## LiPd2H (space group I4/mmm)
linear response in PBEsol results
λ_e-ph: 0.19

## ZrMoTc2 (space group Fm-3m)
DFT-PBEsol results
D_calc: 10.07 g/cm³
total DOS at the Fermi energy: 0.39 per eV per atom

## Be2AlAsSe2 (space group Pmn21)
perturbation theory for the dielectric response (r2SCAN) results
optical dielectric constant entering the Fröhlich polaron model: 6.42

## RhIrB2 (space group P-6m2)
DFT-PBEsol results
phonon-limited resistivity along the most conductive direction at 300 K: 5.25 μΩ·cm
resistivity anisotropy ρ_max/ρ_min: 1.60
electron-phonon resistivity at 77 K in the Ziman approximation: 0.87 μΩ·cm
relative temperature coefficient of the electron-phonon resistivity, d(ln ρ)/dT, at 300 K: 0.41 % per K
τ_Drude(300 K): 29.0 fs
PBEsol plasma energy: 4.91 eV

## cesium lead chloride (space group R-3c)
r2SCAN+rVV10 results
D_calc: 4.26 g/cm³
ΔE vs. competing phases: 15 meV per atom
atomization energy per atom: 3.38 eV/atom
measured: CsPbCl3 (cubic perovskite, Pm-3m): density 4.168 g/cm³ (323 K, X-ray)

## YGe3 (space group Cmcm)
DFT-r2SCAN results
volume per atom: 20.7 A^3/atom

## CsGeSbCl6 (space group R3)
r2SCAN+rVV10 results
magnetization M: 0.00 μB per atom

## TiNbAu (space group P4/nmm)
DFT-r2SCAN results
volume per atom: 17.2 A^3/atom

## ScCoAl5 (space group P4/mmm)
DFT-PBEsol results
D_calc: 3.58 g/cm³
total DOS at the Fermi energy: 0.33 per eV per atom

## TlInBi (space group P63/mmc)
linear response in PBEsol results
λ_e-ph: 1.08

## Cs2LaAcO4 (space group P-3m1)
DFT-r2SCAN results
D_calc: 6.57 g/cm³
ΔE vs. competing phases: 7 meV per atom
atomization energy per atom: 5.28 eV/atom

## LuInGa2O6 (space group Ibca)
DFT-r2SCAN results
CBM effective mass: 0.30 m_0

## Co2MnAl (space group Fm-3m)
DFT-r2SCAN results
magnetization M: 1.03 μB per atom
measured: saturation moment per atom 0.99 μB (polycrystal, 5 K, SQUID magnetometry)

## K3Tl3Pb2 (space group R-3m)
r2SCAN+rVV10 results
D_calc: 6.77 g/cm³
ΔE vs. competing phases: 153 meV per atom
atomization energy per atom: 2.09 eV/atom
total DOS at the Fermi energy: 0.58 per eV per atom

## RbCuO (space group Pnma)
DFT-HSE06 results
theoretical direct gap E_g^dir: 2.42 eV

## KLiGa2Sb2 (space group P3m1)
r2SCAN+rVV10 results
electron effective mass for density of states calculations: 0.87 m_0
lightest principal electron mass: 0.24 m_0
m*_e along the heaviest axis: 1.16 m_0
vertical energy gap from the conduction band edge to the next band up: 0.71 eV
valence-band DOS effective mass: 0.96 m_0
hole effective mass in the lightest direction: 0.13 m_0

## Sr2HfZrO6 (space group P21/c)
DFT-r2SCAN results
remark: without LO-TO splitting
highest phonon wavenumber at q = 0 (without LO–TO splitting): 801 cm^-1

## Rb6K2O (space group I4/mmm)
r2SCAN+rVV10 results
E_form: -0.37 eV/atom

## CsPd3PbSe2 (space group R-3m)
r2SCAN, from the Fermi surface results
mean free-carrier plasma frequency ω_pl: 1.46 eV

## NaIrS2 (space group Fd-3m)
DD-r2SCANH with spin-orbit coupling results
E_g^dir − E_g (DD-r2SCANH): 0.01 eV

## CdHfO3 (space group Pnma), temperature: 300
Boltzmann equation in PET-MAD, on a structure that the potential relaxed and DFT didn't results
Tr(κ_L)/3 at 300 K (BTE, ML interatomic potential): 4.10 W m-1 K-1
largest eigenvalue of the κ_l tensor at 300 K (MLIP + BTE): 4.72 W m-1 K-1
κ_L along the lowest-κ direction at 300 K (MLIP, BTE): 3.57 W m-1 K-1
lattice thermal conductivity anisotropy ratio κ_max/κ_min at 300 K (BTE, machine-learned potential): 1.32
average isotopically pure lattice thermal conductivity at 300 K (BTE, machine-learning potential): 4.12 W m-1 K-1
mean relative phonon linewidth at 300 K (BTE, machine-learning potential): 2.8 %

## ZrGeTe4 (space group Cmc21)
r2SCAN, of the electrons alone, at long wavelengths results
optical anisotropy Δn: 0.785
refractive index n: 3.670

## zircon-type scandium vanadate (space group I41/amd)
DFT-PBEsol results
E_form: -2.95 eV/atom

## SrCuSn2 (space group Cmcm)
r2SCAN, for the best-conducting or the mean polarisation results
remark: above a zero of ε1 at 2.63 eV that is too damped to count
lowest plasmon energy ħω_p (highest-conductivity or averaged polarization): 12.05 eV